Calculated properties

Calculations on Al₄CuPdLa₂ in Amm2, no. 38 with DFT-PBEsol yield an electronic DOS in a window of about ±0.2 eV centered on the Fermi energy of 0.436 states/eV per atom, a Hill-averaged shear modulus G_H of 38.22 GPa, an E_Hill of 98.84 GPa, a Poisson's ratio (Hill) of 0.293, an isotropic aggregate V_P of 4.803 km s⁻¹ and a speed of sound (shear waves, polycrystal) of 2.599 km s⁻¹.

Calculations on In₂GeO in R-3m, no. 166 with hybrid DFT (HSE06) yield a volume of 19.3 Å^3/atom.

Calculations on Pb₂CdI₆ in C2/m, no. 12 with r2SCAN+rVV10 yield an E_f of -0.99 eV per atom.

Calculations on AlCdCuS₃ in Cm, no. 8 (-1% biaxial strain in the (001) plane) with hybrid DFT (HSE06) yield a computed band gap of 1.94 eV.

Calculations on Ba4LiZn in P4/mmm with DFT (r2SCAN) yield a crystal density of 3.656 g/cm^3, a mean nearest-neighbor separation of 3.655 Å, a cell length a of 4.241 Å, a c of 15.69 Å and a mean Li-site bond distance (CN = 8) of 3.770 Å.

With r2SCANh, we obtain for ordered Sn₀.₂Si₀.₃Ge₀.₅ in R3m, no. 160 a computed band gap of 0.49 eV.

In experiments on unstrained CdS (F-43m), the volume is 24.81 Å³/atom (diffraction). With PET-OMAD-S (machine-learned potential), we obtain for zinc-blende cadmium sulphide in F-43m, no. 216 (-1% uniaxial strain along [110]) a volume of 24.7 Å^3/atom.

Calculations on Rh₄S₃OCl₄ in P3m1, no. 156 with BEEF-vdW (remark: doubtful: it relaxed to a cell whose proportions differ from the given one's by over 8%) yield a volume of 20.1 Å^3/atom.